Calculated properties

Q: What does DFT (r2SCAN) give for Cu3Ru4O12 [Im-3]?
A: The largest atomic moment is 1.13 μB, the magnetisation is 0.41 T, the size of the spin polarisation at Fermi level is 97 % and the lead of parallel spins over the best other order is 28 meV per magnetic atom.

Task: estimate the hybrid DFT (HSE06) result for HfY₂O₅ [Cmcm].
Answer: lattice thermal conductivity in its best direction at 300 K by the Boltzmann equation in HSE06 12.79 W/(m K)

Task: estimate the DFT (r2SCAN) result for the (0 1 1) Zn₂Er surface [Imma].
Answer: surface energy 1.15 J/m2

Q: What does hybrid DFT (HSE06) give for HfSiO₄ [I4₁/amd] (temperature: 300)?
A: The lattice thermal conductivity along c at 300 K by the Boltzmann equation in HSE06 is 22.22 W/(m K).
When it is measured, the thermal conductivity is 11 W/(m K) (polycrystal, 295 K).